First-principles data

Compound	Space group	Case	Method	Remark	Calculated smallest direct gap [eV]	measured
K3Sb	P63/mmc	-	DFT-LDA	-	0.505	band gap = 1.1 eV (hexagonal, Na3As type, n-type)
rock-salt BaS	Fm-3m	biaxially strained by -0.75% in the (111) plane	RPBE	-	2.459	unstrained BaS (NaCl structure, Fm-3m): smallest direct gap = 3.94 eV (2 K, at X)
zinc-blende AsGa	-	-	HSE06 hybrid DFT	-	1.420	band gap = 1.4 eV (cubic, 298 K)
cubic Rb2Se	-	biaxially strained by -0.75% in the (001) plane	HSE06@PBE	-	2.975	-
LiAsF6	R-3	-	HSE06@PBE	-	8.222	-
cubic Na2S	-	at 4 GPa	GW (G0W0 from PBE)	-	4.689	-
tetragonal BaCu2S2	-	-	DFT (PBE)	-	0.599	BaCu2S2 (α, Pnma): band gap = 2.3 eV
CuAu-ordered Ga0.5Al0.5N	P-4m2	(001) in-plane biaxial strain of +1%, no out-of-plane cell relaxation	GW (G0W0 from PBE)	-	4.133	-
InAlP2	P-4m2	-3.6% uniaxial strain along [100]	HSE06@PBE	-	2.296	In0.5Al0.5P (zincblende random alloy, F-43m): smallest direct gap = 2.6 eV (film, low-temperature optical absorption)
CaI2	Pnnm	-	PBE0@PBE	-	5.426	-
hexagonal diamond Si	-	uniaxial [11-20] strain of +1.5%, laterally clamped	DFT (PBEsol)	doubtful: the gap is so narrow that the bands may be crossed or inverted	0.787	unstrained Si (phase not stated): smallest direct gap = 3.4 eV (4 K)
AlCNZr	R3m	-	r2SCAN meta-GGA	doubtful: the gap is so narrow that the bands may be crossed or inverted	1.664	-
CdH2O2	P-3m1	biaxially strained by +1% in the (0001) plane	HSE06@PBE	-	3.646	-
ordered Ge0.25Si0.75	P-4m2	-	GW (G0W0 from PBE)	-	1.144	-
sphalerite SeZn	-	-	DFT (PBEsol)	-	1.228	band gap = 2.8 eV (0 K)
alpha-ILiO3	-	-	PBE0@PBE	-	5.617	-
AlKSi	F-43m	-	PBEsol+D3(BJ)	-	0.615	-
BrK3O	Pm-3m	fixed K3AuO cell	HSE06@PBE	-	2.388	-
MgO4Rh2	Fd-3m	fixed MgAl2O4 cell	GLLB-SC	-	2.865	-
K3AuO	Pm-3m	-1.5% biaxial strain in the (001) plane	PBE0@PBE	-	2.607	-
zinc-blende InP	F-43m	-	DFT (PBEsol)	-	0.558	band gap = 1.35 eV (sphalerite, at Γ)
CaZn2P2	P-3m1	-	DFT (PBE)	-	1.096	-
β-cristobalite O2Si	I-42d	under uniaxial strain of +1% in the [001] direction	WC	-	5.907	unstrained O2Si (P42/mnm): optical gap = 8.75 eV (single crystal, 290 K, optical absorption threshold)
CGe	R-3m	under uniaxial strain of +1% in the [1-100] direction	HSEsol	-	2.411	-
CaF3Li	Pm-3m	-	HSE06 hybrid DFT	-	9.496	-
HgZn2SSe2	I-4m2	-	HSE06@PBE	-	1.406	-
Al3NP2	P3m1	fixed Ga3NP2 cell	B3LYP	-	1.433	-
ILi	Fm-3m	-	GW (G0W0 from PBE)	-	6.099	band gap = 6.1 eV (rock salt, mostly low-temperature values)
ordered ZnSe0.5Te0.5	P-4m2	at 6 GPa	AM05	-	1.205	ZnSe0.5Te0.5 (alloy, F-43m) at ambient pressure: band gap = 2.3 eV
orthorhombic SiS2	Ibam	-	DFT-LDA	-	2.776	-
BN	F-43m	at 5 GPa	GW (G0W0 from PBE)	-	11.03	BN (hexagonal (h-BN), P63/mmc): smallest direct gap = 6.45 eV (film, doped, 300 K, photocurrent excitation spectroscopy)
wurtzite BP	-	-	r2SCAN meta-GGA	-	2.941	BP (F-43m): smallest direct gap = 4.25 eV (film, photo- and electroreflectance)